Task: estimate the r²SCAN+rVV10 result for MnTe [P4/nmm].
Answer: formation energy -0.6 eV/atom
In experiments on MnTe (P63/mmc), the formation enthalpy is -111.3 kJ/mol (powder, 298 K, calorimetry).

Q: What does r²SCAN+rVV10 give for CsRbNi18In16Sb4 [R3m]?
A: The elongation of the equilibrium shape is 1, the flatness of the equilibrium shape is 2.91, the share of the equilibrium shape on its main form of face is 57 %, the mean surface energy of the equilibrium shape is 0.71 J/m², the formation energy of a 5 nm particle is -0.091 eV per atom and the sphericity of the equilibrium shape is 0.76.

Task: estimate the r²SCAN+rVV10 result for Mo₂Nb₃OsTe₈ [P1, No. 1].
Answer: formation energy -0.3 eV/atom

Task: estimate the r2SCAN meta-GGA result for Mg3Hf4N8 [R-3m].
Answer: calculated band gap 0.0 eV

Task: estimate the r2SCAN meta-GGA result for Al₃Mn₂ [P4₁32, No. 213].
Answer: net magnetic moment 0.0 μB/atom

Q: What does HSE06 hybrid DFT give for Mg₃Se₂S [P6₃/mmc, No. 194]?
A: The net magnetic moment is 0.0 μB/atom.

Q: What does r²SCAN+U+rVV10 give for Fe₂Li₂O₃ [C2, No. 5]?
A: The volume is 9 Å³/atom.

Q: What does r2SCAN meta-GGA give for B3S4Cl [Cmc21]?
A: The formation energy is -0.6 eV/atom.

Task: estimate the r²SCAN+rVV10 result for the (21-31) surface of Th5Bi3 [P63/mcm].
Answer: surface energy 1.1 J/m2

Q: What does r²SCAN+rVV10 give for Sr₃BaTe₂Se₂ [P4/nmm, No. 129]?
A: The volume is 35 Å³/atom.

Q: What does DD-RSH-CAM with spin-orbit coupling give for W₂TaAl₂LiN₆ [Cmc2₁, No. 36]?
A: The calculated excess of the least direct gap over the band gap by DD-RSH-CAM is 0.28 eV.

Q: What does r2SCAN meta-GGA give for the (20-1) surface of Gd7AlNbV7O32 [Cm] (remark: may be polar)?
A: The surface energy is 0.8 J/m2.

Task: estimate the r2SCAN meta-GGA result for PdMg₆Te₃₅O₇₈ [P1, No. 1].
Answer: density 5.76 g/cm³, energy above competing phases 24 meV/atom and cohesive energy 3.87 eV/atom

Task: estimate the r2SCAN meta-GGA result for Zn2InAl6As7Te2 [Cmc21].
Answer: formation energy -0.6 eV/atom

Q: What does r²SCAN+rVV10 give for a (001)-oriented surface of Pr₄O₃I₄ [Pmm2, No. 25]?
A: The surface energy is 0.1 J/m2.

Task: estimate the RPBE result for a (0001)-oriented surface of Pt₂Co [P-3m1, No. 164] (slab: large).
Answer: adsorption energy of H by RPBE 0.10 eV, adsorption energy of CO by RPBE -0.75 eV and adsorption energy of H less that of CO by RPBE 0.85 eV

Q: What does r2SCAN meta-GGA give for Cd₇PbCl₁₂F₆ [P312, No. 149]?
A: The volume is 23 Å³/atom.

Task: estimate the r²SCAN+rVV10 result for NaGeB₃ [Amm2, No. 38].
Answer: volume 12 Å³/atom

Task: estimate the r2SCAN meta-GGA result for Nb₂Ti₂NaN₅ [C2/m, No. 12].
Answer: volume 10 Å³/atom

Task: estimate the r2SCAN meta-GGA result for Nb₄Al₄Sr₇NaO₂₄ [P-43m, No. 215].
Answer: shear modulus 110 GPa and Young's modulus 275 GPa

Q: What does r2SCAN meta-GGA give for a (010)-oriented surface of NbRhO₄ [Cmmm, No. 65]?
A: The surface energy is 0.9 J/m2.

Task: estimate the derived from a search for surface states (r²SCAN+rVV10) result for MgCu₂SiSe₃S [Pmn2₁, No. 31].
Answer: share of the crystal's semilocal gap that the face keeps 100 %

Task: estimate the r2SCAN meta-GGA result for a (001)-oriented surface of Ti₄LuC₂O₄ [P2/m, No. 10].
Answer: work function 2.9 eV

Task: estimate the r2SCAN meta-GGA result for WLiCsO₄ [Cc, No. 9].
Answer: shear modulus 11 GPa and Young's modulus 29 GPa

Q: What does r2SCAN meta-GGA give for Al₂Zr₄C₅ [P-3m1, No. 164]?
A: The net magnetic moment is 0.0 μB/atom.

Q: What does HSE06 hybrid DFT give for AlIn₃Cs₄Si₂P₈ [C2, No. 5]?
A: The calculated band gap is 2.3 eV.

Q: What does r²SCAN+rVV10 give for a (01-12)-oriented surface of CuLaTeSe [P3m1, No. 156]?
A: The surface energy is 0.5 J/m2.

Task: estimate the r²SCAN+rVV10 result for PtAs₂ [Pbca, No. 61].
Answer: density 10.48 g/cm³, energy above competing phases 26 meV/atom and cohesive energy 4.65 eV/atom
In the lab, PtAs2 (sperrylite, Pa-3) shows a density of 10.5 g/cm³ (mineral, specific gravity).

Task: estimate the r²SCANh result for BeZnS₂ [R3m, No. 160].
Answer: net magnetic moment 0.0 μB/atom

Q: What does r2SCAN meta-GGA give for Cu₅LiNa₄O₆F₂ [P2₁/m, No. 11]?
A: The formation energy is -1.5 eV/atom.

Q: What does r²SCAN+rVV10 give for H₂BPO₅ [P1, No. 1]?
A: The shear modulus is 37 GPa and the Young's modulus is 87 GPa.

Task: estimate the r²SCAN+U result for FeNaRbCsF₆ [F-43m, No. 216].
Answer: largest atomic moment 4.10 μB, magnetisation 0.00 T and lead of parallel spins over the best other order -1 meV per magnetic atom